compound & space group & case & functional & remark & result & expt. \\
\hline
Ba2CuCr2P4 & Ibam, #72 & - & DFT-PBE & - & maximum spin magnetic moment on a single atom 0.000 μB & - \\
ordered CdS0.5Se0.5 & P-4m2, #115 & - & PET-MAD-S 1.6 (machine-learned potential) & without LO-TO splitting & maximum zone-center phonon frequency (no LO-TO splitting) 249 cm⁻¹ & - \\
Sc3Ni4Ge2Si2 & Immm, #71 & - & DFT-PBE & - & cell parameter a 3.849 Å; lattice constant b 6.529 Å; c 12.85 Å & - \\
Mn9InGa2 & P-62m & - & DFT-PBEsol & doubtful & cell volume per atom 11.8 Å³/atom & - \\
BaMnWSnO6 & F-43m, #216 & - & DFT-PBE & - & maximum spin magnetic moment on a single atom 4.264 μB & - \\
GaBP2 & P3m1, #156 & uniaxial [0001] strain of -2% & DFT-PBE & - & lowest optical phonon frequency at Γ (imaginary shown as negative) 113.3 cm⁻¹ & - \\
K2AgVS4 & Fddd, #70 & - & DFT-PBE & - & cell volume per atom 27.3 Å³/atom & volume 26.18 Å³/atom (diffraction) \\
GdCo4As2 & P42/mnm, #136 & - & PBE+U & - & formation energy per atom -0.47 eV per atom & - \\
ordered Hf0.75Zr0.25 & Pmm2, #25 & (010)-plane biaxial strain: -1.2% & PET-OMat-S (machine-learned potential) & - & E_strained − E_unstrained 4.165 meV/atom; mean in-plane normal stress in the tension-positive convention -2.463 GPa & - \\
ZrTiSe4 & - & sheet, +1% biaxial strain in its plane & rSCAN & doubtful: the k-mesh, or the interpolation on it, may be too coarse & electron work function 5.51 eV & - \\
cubic perovskite calcium titanium trioxide & - & - & AM05 & - & calculated direct gap Eg,dir 2.317 eV & CaTiO3 (orthorhombic perovskite, Pnma): smallest direct gap 3.5 eV (Gamma-Gamma, approximate) \\
lanthanum orthotantalate & P-4m2, #115 & - & DFT-r2SCAN & - & calculated electronic band gap 2.43 eV & - \\